[GFN1-xTB (tight binding)] SnSi7 in P3m1, -1% biaxial strain in the (0001) plane: DOS near EF (about ±0.2 eV) = 0.098 states/eV per atom, total energy per atom referenced to zero strain = 2.570 meV/atom, half-trace of the in-plane stress tensor (compression negative) = -1.597 GPa
[hybrid DFT (HSE06)] BiSbI6, sheet, +2% uniaxial strain along a shortest lattice vector: electron affinity χ = 3.99 eV
[DFT (r2SCAN)] Be4Se3S in P-43m: theoretical density = 3.832 g/cm³, ⟨dNN⟩ = 2.176 Å, unit-cell parameter a = 5.094 Å, average of the 4 shortest interatomic distances from the Be site = 2.206 Å
[SevenNet-0 (machine-learned potential)] tetragonal aluminum orthoniobate in P-4m2 (remark: without LO-TO splitting): ω_max(Γ) = 701 1/cm
[DFT (PBEsol)] monoclinic PtIrSi₂ in Pm, in the unit cell of PtNiSi₂: DOS near EF (about ±0.4 eV) = 0.159 states/eV per atom
[LAK] monoclinic Hf₂Ni₂GeSi₃ in Pm: average volume per atom = 15.6 Å^3/atom
[DFT-LDA] orthorhombic WGe₂SiO₈ in Imm2, under 4 GPa pressure: unit-cell parameter a = 6.099 Å, b-axis lattice constant = 6.199 Å, length of lattice vector c = 5.906 Å, theoretical density = 7.216 g/cm³, ⟨dNN⟩ = 1.826 Å
[DFT (PBEsol)] B2 ruthenium monoaluminide in Pm-3m, (111) plane strained biaxially by -0.75%: average volume per atom = 13.0 Å^3/atom; vs measured: unstrained RuAl (Pm-3m): volume = 13.39 Å³/atom (diffraction)
[MACE-MPA-0 (machine-learned potential)] α-iron(II) sulphate, uniaxial strain ∥ [100]: +2.4%: total energy per atom referenced to zero strain = 2.020 meV/atom, uniaxial stress (+ tensile, − compressive) = 2.279 GPa
[B3PW91] monoclinic Pb₄STe₃ in Pm: calculated band-gap energy = 1.24 eV
[PBE+U] monoclinic Ca₂NiWO₆ in P2₁/c: unit-cell parameter a = 5.449 Å, b-axis lattice constant = 5.624 Å, length of lattice vector c = 9.463 Å, angle between the a and c axes of the conventional cell = 124.7 °; vs measured: a = 5.405 Å (powder diffraction, on the paper's own axes)
[DFT (PBEsol)] Pb6ZnSe7 in R-3m, +3.6% uniaxial strain along [0001]: calculated band-gap energy = 0.00 eV
[optB88-vdW] SbScSe2Te in R3m: average electron effective mass = 0.56 m_0
[DFT (PBEsol)] orthorhombic ZrNbP in Pnma, (001) plane strained biaxially by +1.2%: unit-cell parameter a = 6.911 Å, b-axis lattice constant = 3.583 Å, length of lattice vector c = 8.182 Å, theoretical density = 7.053 g/cm³, ⟨dNN⟩ = 2.599 Å, minimum first-shell coordination distance d_min of Nb = 2.535 Å; vs measured: ZrNbP (Pnma): a = 6.89, b = 3.573, c = 8.358 Å (Guinier X-ray powder diffraction, on the paper's own axes)
[PBE+D3] bcc elemental gallium in Im-3m: DOS near EF (about ±0.2 eV) = 0.407 states/eV per atom, energy relative to the Cmce phase = 30.87 meV/atom
[DFT (PBE)] monoclinic GeSiO₄ in P2₁, (100) plane strained biaxially by -2.4%: unit-cell parameter a = 5.084 Å, b-axis lattice constant = 4.977 Å, length of lattice vector c = 6.964 Å, theoretical density = 3.104 g/cm³, out-of-plane strain ε⊥ for the (100) orientation = 0.397 %